DFT results

MoNTa (P4/nmm), point defect La(Ta), 25% La / SCAN+rVV10 / density of states within about 0.4 eV of the Fermi level: 0.314 states/eV per atom
Pt5Rh2Ru7 (P3m1) / r2SCAN / density of states within about 0.4 eV of the Fermi level: 1.158 states/eV per atom
Nb3Ru (Pm-3n), point defect V(Nb)^0, 32-atom cell, Ru-rich / r2SCAN+SOC (remark: doubtful: it includes the strain energy of another functional's geometry) / defect formation energy: 3.09 eV
CaH6N3Rb (C2/c), point defect V(N)^0 (4-fold site), 44-atom cell / PBEsol (remark: doubtful) / net spin moment of the cell: 0.111 μB / largest spin moment on one atom: 0.002 μB
F6IrLi (R-3), point defect V(Ir)^0, 32-atom cell, from the pure elements / r2SCAN+rVV10 / defect formation energy: 13.96 eV
InNi2Zr2 (Cmmm), (110) slab, 15.0 Å film / PBEsol / density of states within about 0.2 eV of the Fermi level: 0.842 states/eV per atom
Ag2RhBr6 (P-31m), sheet, 1 layer / PBEsol / density of states within about 0.2 eV of the Fermi level: 1.212 states/eV per atom
AsBi2Ca4O12P (Cm) / r2SCAN / mean distance from P to its 4 nearest neighbours: 1.548 Å
Cu2HfPt2Zr7 (Cm) / GAM / density of states within about 0.4 eV of the Fermi level: 0.769 states/eV per atom
Al2Te3 (I41md), point defect V(Te)^0 (2-fold site), 40-atom cell, Te-rich / r2SCAN / defect formation energy: 2.77 eV
β-CCuNS (P63mc) / GW (G0W0@r2SCAN) / calculated widest gap near the Fermi level: 3.224 eV / calculated gap between filled and empty levels: 3.224 eV [observed: band gap = 3.6 eV]
InLa2 (Pnma) / HSE12 / calculated band gap: 0.00 eV
Nb3Ir (Pm-3n), W substituting for Ir, 1 in 8 / PBEsol (remark: doubtful) / substitution energy: 1.58 eV
C4CdHgN4S4 (P1) / LAK / calculated widest gap near the Fermi level: 2.983 eV / calculated gap between filled and empty levels: 2.983 eV [observed: C4CdHgN4S4 (I-4): band gap = 3.27 eV]
Al2Ir3Mo (P4/mmm), (110) slab, 8.1 Å film / r2SCAN+SOC / work function: 4.86 eV
Bi2SSb2Te5 (P2/m) / rVV10 (remark: doubtful: the gap is so narrow that the bands may be crossed or inverted) / calculated smallest direct gap: 0.038 eV
Ag2BeSe4Sn (I-4) / HSE06 / calculated smallest direct gap: 1.418 eV / hole mass (harmonic mean over directions): 0.386 m_e
HfTa2Nb2 (R-3m) / optB88-vdW / density of states within about 0.4 eV of the Fermi level: 1.378 states/eV per atom
Ag2Al2Co (R3m) / PBEsol / density of states within about 0.2 eV of the Fermi level: 0.582 states/eV per atom / spin polarisation near the Fermi level: -31.06 % / shear modulus (Hill average): 41.17 GPa / Young's modulus (Hill average): 111.1 GPa / elastic constant C11: 189.5 GPa / elastic constant C12: 109.6 GPa
Pd5Ti3 (P4/mmm), point defect Ge(Ti) (next to 10 Pd and 4 Ti), 1 in 12 / r2SCAN / lattice constant a: 3.265 Å / lattice constant c: 11.53 Å / mean distance from the doped site to its 14 nearest neighbours: 2.894 Å / change in volume per atom: -0.307 %
ordered Cd0.75Zn0.25O (Cmmm), point defect Zn(Cd)^0 (site 1 of 2), 32-atom cell / LC-ωPBE / calculated widest gap near the Fermi level: 6.161 eV / calculated gap between filled and empty levels: 6.161 eV [observed: undoped Cd0.75Zn0.25O (alloy, Fm-3m): optical gap = 2.8 eV]
Mo8Ta3W (P1) / r2SCAN / lattice constant a: 5.295 Å / lattice constant b: 6.379 Å / lattice constant c: 6.926 Å
BiFrPb (Imm2) / PBEsol (remark: without LO-TO splitting) / top optical phonon: 105 cm⁻¹
Al2CaTe4 (I422) / r2SCAN / energy of formation: -0.91 eV per atom